Computed values

| compound | space group | system | method | remark | result | measured |
|---|---|---|---|---|---|---|
| InTi3S6 | P-3m1 | neutral V_Ti center (site 2 of 2), 30-atom supercell | r²SCAN+rVV10 | - | DOS within ~0.4 eV of E_F 0.270 states/eV per atom | - |
| Ga2Sc4O(100) slab | I4/mmm | 4.2-Å-thick slab | HSE | - | computed lowest direct band-gap energy E_dir 0.607 eV | - |
| RhKSe2 | R-3m | - | r²SCAN | - | formation energy per atom -0.9 eV per atom | - |
| Ga3Zn4Sr2Ge | C222 | In_Ga center (4-fold site), 1 out of 9 | PET-OMat-S (machine-learned potential) | - | substitution energy 0.2 eV | - |
| GaIn4Te5 | Immm | - | r²SCAN | - | lattice parameter a 4.330 Å; unit-cell parameter b 6.218 Å; length of lattice vector c 21.80 Å; mass density 6.605 g/cm3; average distance from each atom to its closest neighbor 3.058 Å; separation of the closest pair of atoms 3.029 Å | - |
| AgPtNb6 | Pm-3 | - | HISS | - | DOS within ~0.4 eV of E_F 0.796 states/eV per atom | - |
| Al2GeS | I-42d | (110) surface, 7.9 Å film | LDA | - | computed bandgap energy 0.7 eV | - |
| ZnMg2Si | Amm2 | - | HISS | - | DOS within ~0.2 eV of E_F 0.216 states/eV per atom; Fermi velocity averaged over the Fermi surface 10.56 10⁵ m/s | - |
| HgTeCl | P-1 | sheet, 2 layers | r²SCAN+D3(BJ) | - | direction-averaged hole mass m_h (harmonic mean) 0.298 m₀ | - |
| Pd2SrSb(100) slab | Pnma | 3.9-Å-thick slab | HISS+SOC | - | computed bandgap energy 0.0 eV | - |
| Ca5SrS6(010) slab | C2/m | 6.0-Å-thick slab | vdW-DF3-opt1 | - | ionization potential (IP) 4.3 eV | - |
| scheelite-type MoBaO4 | I41/a | Ti_Mo center, 1 out of 4 | HISS | - | computed occupied-unoccupied gap 3.324 eV; total spin moment per cell 2 μB; max. atomic spin moment m_s 0.814 μB | - |
| CuGePS | R3m | - | SOGGA | doubtful: it includes the strain energy of another functional's geometry | formation energy per atom -0.2 eV per atom | - |
| Pd2Nb(110) slab | I4/mmm | 9.4-Å-thick slab | GGA-PBEsol | - | surface formation energy 2.0 J m⁻² | - |
| InTi2Hf | P4/mmm | Pb_In center, 1 out of 8 | OFR2 | doubtful: it includes the strain energy of another functional's geometry | substitution energy 0.4 eV | - |
| TeO2 | C2/c | - | r²SCAN+rVV10 | - | computed widest band gap in the vicinity of the Fermi level 3.019 eV; computed occupied-unoccupied gap 3.019 eV | TeO2 (P41212): band gap = 3.58 eV (powder, 295 K, diffuse reflectance) |
| Ba2Mg6In | C2/m | (100) surface, 10.6 Å film | r²SCAN+D3(BJ) | doubtful | DOS within ~0.2 eV of E_F 0.691 states/eV per atom | - |
| Mo3WZr2 | R-3m | - | r²SCAN | - | DOS within ~0.4 eV of E_F 0.543 states/eV per atom | - |
| Pd3NiTi2Si2Ge2 | C2 | - | r²SCAN | - | mass density 7.393 g/cm3; average distance from each atom to its closest neighbor 2.403 Å; lattice parameter a 5.373 Å; unit-cell parameter b 10.55 Å; length of lattice vector c 5.363 Å; lattice parameter β (conventional cell) 94.20 ° | - |
| GaLa4Sb(100) slab | C2/c | 4.1-Å-thick slab | GGA-PBEsol | - | DOS within ~0.2 eV of E_F 1.664 states/eV per atom | - |
| AuV4SiC2 | P-6m2 | - | HSE | - | DOS within ~0.2 eV of E_F 0.466 states/eV per atom | - |
| KSrNb2O6 | Cmmm | - | HSEsol | - | DOS within ~0.4 eV of E_F 0.153 states/eV per atom | - |
| Zn4La4SiGe3 | Imm2 | - | r²SCAN | - | DOS within ~0.4 eV of E_F 0.554 states/eV per atom; G_VRH 59.40 GPa; Young's modulus (Voigt–Reuss–Hill average) 142.3 GPa; energy relative to the composition-weighted average of LaZnSi and LaZnGe in their P63/mmc forms -0.259 meV/atom; ν_H 0.198; aggregate compressional wave velocity V_P 4.962 km s⁻¹ | - |
| Ga2ZnHf6 | P-62m | neutral Zn_Ga center, 27-atom supercell | r²SCAN | - | average displacement of first-nearest-neighbor atoms away from the defect site 0.001 Å; displacement d_max of the most displaced host atom 0.033 Å | - |
| Pd3Sb2 | Ibam | neutral Pd_i center, 30-atom simulation cell, Pd-rich chemical potentials | r²SCAN | - | energy of formation 0.4 eV | - |
| CdF2(110) slab | P42/mnm | 10.8-Å-thick slab | BEEF-vdW | - | electron affinity (EA) 5.5 eV | CdF2 (fluorite, Fm-3m): electron affinity = 4 eV (single crystal, photoemission yield) |
| La2Ni3P4 | P-4m2 | Co substituting for Ni (site 3 of 3), 1 in 12 | r²SCAN | - | lattice parameter a 4.027 Å; length of lattice vector c 9.236 Å; mean dopant–neighbour distance over the 4 closest atoms 2.265 Å; per-atom volume change ΔV/V_0 -0.155 % | - |
| AgScSe2(100) slab | P212121 | 9.9-Å-thick slab | optPBE-vdW | doubtful: it includes the strain energy of another functional's geometry | surface formation energy 0.6 J m⁻² | - |
| Ca3Mg2Ga | C2/m | Cd substituting for Ga, 1 in 6 | HSE | doubtful: it includes the strain energy of another functional's geometry | substitution energy 0.2 eV | - |
| CoC4N2H4Cl2 | - | neutral N_C center in a sheet, 26-atom supercell | GGA-PBEsol | - | total spin moment per cell 3 μB; max. atomic spin moment m_s 0.942 μB | - |
| SnMgN2(110) slab | I-42d | 3.4-Å-thick slab | MS1 | - | electron affinity (EA) 3.9 eV | - |
| Cd6SSe3Te2 | Pm | neutral Se-on-Te antisite (site 1 of 2), 24-atom cell, from the pure elements | GGA-PBEsol | - | energy of formation -0.5 eV | - |